DFT results

HgMgN<sub>2</sub>Sr in I4mm, No. 107 was studied in HSE12s, where its V/N equals 17.3 Å^3/atom.
Experimentally, unstrained BaSb2O6 (P-31m) has a volume of 15.59 Å³/atom (294 K, diffraction). BaSb2O6 in P4/mmm (+2% biaxial strain in the (001) plane) was studied in PET-OMAD-S (machine-learned potential), where its V/N equals 14.7 Å^3/atom.
GeSi3 in P-4m2 was studied in Tersoff (force field), where its V/N equals 20.6 Å^3/atom.
Within HSE, CuLa<sub>2</sub>PdZn<sub>4</sub> in Amm2, No. 38 is found to have a V/N of 20.0 Å^3/atom.
Within r²SCAN, B<sub>4</sub>FeW in Immm, No. 71 (remark: doubtful) is found to have a V/N of 8.5 Å^3/atom.
SiZn<sub>3</sub>Zr<sub>2</sub> in Pmm2, No. 25 was studied in r²SCAN, where its V/N equals 16.6 Å^3/atom.
AgNi2Ga in P4/mmm was studied in GGA-PBEsol, where its V/N equals 12.6 Å^3/atom.
Within HSE, P<sub>6</sub>ReV<sub>3</sub>W<sub>2</sub> in P-31m, No. 162 is found to have a V/N of 13.4 Å^3/atom.
BeHg<sub>4</sub>Se<sub>5</sub> in I-4, No. 82 (+2% (001) biaxial strain) was studied in r²SCAN, where its V/N equals 26.7 Å^3/atom.
Al<sub>3</sub>AsInN<sub>2</sub>P in Cm, No. 8 was studied in GGA-PBEsol, where its V/N equals 16.3 Å^3/atom.
As measured, KNbO3 (Amm2) has a volume of 12.94 Å³/atom (diffraction). KNbO3 in Amm2 was studied in r2SCAN+D3(BJ)-ATM, where its V/N equals 12.9 Å^3/atom.
Sr2NH in P-3m1 was studied in MACE-MPA-0 (machine-learned potential), where its V/N equals 20.6 Å^3/atom.